{"compound": "Zn2SnO4", "space_group": "Cmmm", "method": "WC", "calculated direct gap Eg,dir [eV]": 0.825}
{"compound": "rhombohedral PbSn4S5", "space_group": "#166", "method": "PBEsol", "calculated Eg [eV]": 0.00}
{"compound": "Li3SbS4", "space_group": "P-43m", "method": "HSE06", "atomic volume [Å^3/atom]": 21.7}
{"compound": "monoclinic Rb2AgTlI4", "space_group": "#10", "system": "on the lattice of Rb2KTlI4", "method": "DSH+SOC", "calculated direct gap Eg,dir [eV]": 4.799}
{"compound": "tetragonal Rh2Pd3", "space_group": "#139", "method": "r²SCAN", "atomic volume [Å^3/atom]": 14.4}
{"compound": "monoclinic InGaSe3", "space_group": "#9", "method": "r²SCAN", "enthalpy of formation [eV atom⁻¹]": -0.69}
{"compound": "tetragonal CsRbOsO4", "space_group": "#82", "method": "MACE-MPA-0 (machine-learned potential)", "compression modulus [GPa]": 18}
{"compound": "sphalerite ZnSe", "system": "+2.25% uniaxial strain along [110]", "method": "LDA+U", "strain energy per atom [meV per atom]": 2.652, "uniaxial stress σ (positive in tension) [GPa]": 1.851}
{"compound": "trigonal Pd9Al2Sn", "space_group": "#164", "method": "HSE06", "compression modulus [GPa]": 169}
{"compound": "monoclinic Au2InAlS2Se2", "space_group": "#5", "method": "HSE06", "remark": "without LO-TO splitting", "highest-frequency Γ mode without LO–TO splitting [cm⁻¹]": 466}
{"compound": "monoclinic CsRbHOBr", "space_group": "#8", "method": "r²SCAN", "atomic volume [Å^3/atom]": 29.2}
{"compound": "low-pressure Mg3BN3", "system": "+1.5% biaxial strain in the (0001) plane, other dimensions held", "method": "r2SCANh", "calculated Eg [eV]": 2.38}
{"compound": "monoclinic Rh3Si2", "space_group": "#12", "method": "rev-vdW-DF2", "average DOS within approximately ±0.4 eV of the Fermi level [states/eV per atom]": 0.265}
{"compound": "tetragonal Ta2WNi", "space_group": "#123", "method": "SevenNet-l3i5 (machine-learned potential)", "remark": "without LO-TO splitting", "highest-frequency Γ mode without LO–TO splitting [cm⁻¹]": 162}
{"compound": "PtCuIn4", "space_group": "I422", "method": "PET-OMat-S (machine-learned potential)", "single-crystal elastic constant C44 [GPa]": 6.85, "Poisson's ratio νH in the Hill approximation": 0.420, "longitudinal acoustic velocity (polycrystalline average) [km s⁻¹]": 3.297, "transverse acoustic velocity vT in polycrystalline form [km s⁻¹]": 1.225, "Debye temperature (elastic) [K]": 151.1}
{"compound": "tetragonal LaNiBN", "space_group": "#129", "method": "PBEsol", "atomic volume [Å^3/atom]": 12.6, "expt.": "volume 13.29 Å³/atom (diffraction)"}